Simulation summary

With r²SCAN+SOC, we obtain for tetragonal Fe2 Sn2 Y1 (I4/mmm) a calculated band gap of 0.00 eV. Calculations on tetragonal F4 O2 Rb2 Te1 (I4/m) with r2SCAN yield a reflectance at 589 nm of 4.543 %, a refractive index at 589 nm of 1.542, an extinction coefficient at 589 nm of 0.000 and a refractive index at 193 nm of 1.892. Calculations on MnPd (P4/mmm) (at 3 GPa) with rVV10 (remark: not the ground state; doubtful: the average over energy may be far from the value at the Fermi level itself, and can even change the other way) yield a density of states within about 0.2 eV of the Fermi level of 0.522 states/eV per atom. With PET-OMat-S (machine-learned potential), we obtain for rhombohedral ordered In$_{0.75}$Al$_{0.25}$P$_{0.375}$As$_{0.625}$ (R3m) a bulk modulus of 56 GPa. Calculations on tetragonal Ge2 Ti2 W1 (P4/mbm) with HSE06 yield a lowest optical phonon at the zone centre (negative if imaginary) of 54.97 cm⁻¹. With EAM (force field), we obtain for trigonal Ti4 W5 (P-3m1) a lowest optical phonon at the zone centre (negative if imaginary) of 102.4 cm⁻¹. With HSE06, we obtain for rhombohedral B1 Ca2 F1 O3 (R-3c) (fixed Cd$_2$BO$_3$F cell) a mean distance to the nearest neighbour of 1.674 Å and a mean distance from the Ca site to its 4 nearest neighbours of 2.161 Å. Calculations on Mo3Fe (Pm-3n) with PET-OMat-S (machine-learned potential) yield a volume of 14.6 Å³ per atom. Calculations on tetragonal Cu2 Ge2 U1 (I4/mmm) with r²SCAN+SOC yield a calculated band gap of 0.00 eV. When it is measured, the band gap is 0 eV (ThCr2Si2 type, a metal, no gap). With MS-PBEl, we obtain for Al3PBi2 (P4/mmm) a volume of 21.3 Å³ per atom. Calculations on rhombohedral C7 Hf3 Si4 (R3m) with r2SCAN yield a formation energy of -0.21 eV per atom. Calculations on monoclinic ordered Hf$_{0.25}$Ti$_{0.75}$Al$_2$ (Cm) with PBEsol yield a volume of 16.1 Å³ per atom. Calculations on LiTaO3 (Fd-3m) with HSE06@PBE yield a calculated band gap of 4.26 eV. When LiTaO3 (R3c) is measured, the band gap is 4.64 eV (optical absorption edge). Calculations on orthorhombic Cl1 I2 Li3 (Imm2) with SCAN+rVV10 (remark: doubtful) yield a mean electron effective mass of 0.52 electron masses. With PBEsol, we obtain for rhombohedral In1 La1 S2 (R-3m) (0.5 GPa) a volume of 27.3 Å³ per atom. Calculations on orthorhombic Br4 Cs1 Cu2 Tl1 (I222) with PET-OMat-S (machine-learned potential) yield a bulk modulus of 7 GPa. Calculations on Mg4Hg2STe5 (P3m1) (at 2 GPa) with PET-MAD-S 1.6 (machine-learned potential) yield a volume of 24.9 Å³ per atom. With HISS, we obtain for C8H8OS2 (P-1) (+1.5% biaxial strain in the (001) plane) a calculated band gap of 3.03 eV. With HSE06, we obtain for trigonal Bi1 Cu1 Ni8 Sn2 (P3m1) (remark: doubtful: it includes the strain energy of another functional's geometry) a formation energy of -0.03 eV per atom. Calculations on monoclinic Cl8 Hg2 K2 Pd1 (C2/m) (+3% equibiaxial strain in (100), other strain components zero) with r2SCAN (remark: doubtful) yield a hole mass (harmonic mean over directions) of 5.170 m_e. With OFR2, we obtain for In2TaNbO8 (P2) a median energy of the optical transitions of 7.013 eV. Calculations on orthorhombic Cu1 Mo1 O4 (Cmcm) (+2.4% strain along [100], no Poisson relaxation) with HSE06 yield a mean distance to the nearest neighbour of 1.801 Å, a shortest distance from O to its first shell of neighbours of 1.695 Å and a longest distance from O to its first shell of neighbours of 2.013 Å. With HSE06+BSE, we obtain for monoclinic O2 Te1 (C2/c) a binding energy of the lowest direct exciton of 0.746 eV, an energy of the lowest bright exciton of 4.033 eV and a refractive index at 589 nm with excitons of 2.357. In experiments on O2 Te1 (P41212), the refractive index is 2.27 (at 633 nm). Calculations on chalcopyrite CdSnP$_2$ (biaxial ε$_∥$ = +1%, (100) plane) with HSE06 yield a calculated smallest direct gap of 1.179 eV, a hole mass (harmonic mean over directions) of 0.179 m_e, an energy relative to the unstrained cell of 1.263 meV/atom and a mean in-plane stress, positive in tension of 0.878 GPa. In the lab, unstrained CdSnP2 (chalcopyrite, I-42d) shows a band gap of 1.17 eV (direct, lowest interband transition A).